Computed values

Formula  Space group  Case  experiment  Method  Volume [Å^3/atom]
Zn4SSe2Te  Amm2  -  -  Stillinger-Weber (force field)  23.6
HfZr3Sb2  P1  -  -  HSE06  22.3
CsBrF6  R-3m  +1.5% biaxial strain in the (11-20) plane  unstrained CsBrF6 (R-3): volume = 17.48 Å³/atom (diffraction)  LDA  16.3
Zr3NbTi4Ge4  Amm2  -  -  PBEsol  17.1
MgSnO3  R32  -  -  PBEsol  11.3
Ga3AsN2  Cmc21  -  -  PET-MAD-S 1.6 (machine-learned potential)  14.4
211 MAX phase vanadium aluminum carbide  -  -  -  r2SCAN  11.8
Y4HfZrN6  C2/m  -1.2% biaxial strain in the (001) plane  -  PET-MAD-S 1.6 (machine-learned potential)  13.4
scheelite-type lutetium orthovanadate  -  -2.4% biaxial strain in the (110) plane  unstrained LuVO4 (I41/amd): volume = 12.80 Å³/atom (298 K, diffraction)  PBEsol  10.9
ZrTiNi2Ge4  P4mm  at 20 GPa  -  r2SCAN  13.6
Hf5TiS6  P-62m  -  -  r2SCAN  16.8
La2PtSn3  Imm2  -  -  r2SCAN  28.3